Fr2NaAlF6 (Fm-3m); r2SCAN+D4+SOC; average volume per atom: 16.6 Å³/atom
Ti6Ga2C (P4/mmm); DFT-PBEsol; average volume per atom: 14.7 Å³/atom
Ag3SnF7 (Cm); DFT (LDA); average volume per atom: 12.9 Å³/atom
In2Ga3N5 (Imm2); PET-OMat-S (machine-learned potential); average volume per atom: 13.4 Å³/atom
ZrV4W (F-43m); GAM; average volume per atom: 15.4 Å³/atom
NaAgZnSnS4 (I-4); r2SCAN+D3(BJ)+SOC; average volume per atom: 23.3 Å³/atom
TiCo2Si (Fm-3m); MACE-MPA-0 (machine-learned potential); average volume per atom: 11.6 Å³/atom
rhombohedral perovskite PrNiO3; DFT-r2SCAN (remark: doubtful: the cells may be in different spin or electronic states, so their differences needn't come from the stated change); average volume per atom: 11.0 Å³/atom [measured: PrNiO3 (Pnma): volume = 11.09 Å³/atom (diffraction)]
rhombohedral GdOF; DFT-HSE06; average volume per atom: 13.9 Å³/atom
CdMgTe2 (Pmm2); DFT-r2SCAN; average volume per atom: 34.5 Å³/atom
LaAgCdSb2 (P3m1), at a pressure of 2 GPa; DFT-HSE06; average volume per atom: 27.8 Å³/atom
diamond cubic Sn, (110) in-plane biaxial strain of +1%; DFT-HSE06; average volume per atom: 35.7 Å³/atom [measured: unstrained Sn (Fd-3m): volume = 34.19 Å³/atom (diffraction)]
Ge3Bi2Se2Te4 (R3m); DFT (LDA); average volume per atom: 27.1 Å³/atom
NiCu3 (Pm-3m); MACE-MPA-0 (machine-learned potential); average volume per atom: 11.7 Å³/atom
NaIn2GaCl4 (P2/m); OFR2; average volume per atom: 27.0 Å³/atom
Hf2NbAg (P4/mmm); DFT (LDA); average volume per atom: 18.4 Å³/atom
fct FePt, at a pressure of 3 GPa; DFT (LDA); average volume per atom: 12.9 Å³/atom [measured: FePt (P4/mmm) at ambient pressure: volume = 13.80 Å³/atom (diffraction)]
In3AlSbPAs2 (Cm); DFT-PBEsol; average volume per atom: 27.5 Å³/atom
ZrIrCuZn (I-4m2); DFT (LDA); average volume per atom: 14.7 Å³/atom
Mg2Ti3Ag (P4/mmm); PET-OMat-S (machine-learned potential); average volume per atom: 18.4 Å³/atom
Hf2TiTe6 (P-3m1); rev-vdW-DF2; average volume per atom: 29.8 Å³/atom
SrIn2O4 (C2); MS-B86bl; average volume per atom: 16.0 Å³/atom [measured: SrIn2O4 (Pnma): volume = 13.10 Å³/atom (diffraction)]
Ba3La4O9 (R32); SevenNet-l3i5 (machine-learned potential); average volume per atom: 20.1 Å³/atom
MAX-phase Mo2GaC; HSEsol; average volume per atom: 12.8 Å³/atom